First-principles data

formula, space group, system, theory, remark, result, measured
RbAg2SbS4, P3221, -, r2SCANh, -, calculated Eg^dir 1.88 eV, -
KYbSiS4, P21, -, r2SCAN+D4, -, Yb spin magnetic moment ms 0.72 μB, -
delafossite AlCuO2, R-3m, at the r²SCAN equilibrium geometry, HSE06, on the structure from r²SCAN, optical dielectric constant 4.58, "electronic permittivity 3.6 (single crystal, along c, refractive index from interference fringes)"
Ni2YB2C, I4/mmm, -, HSEsol, -, ΔHf -0.5 eV/atom, -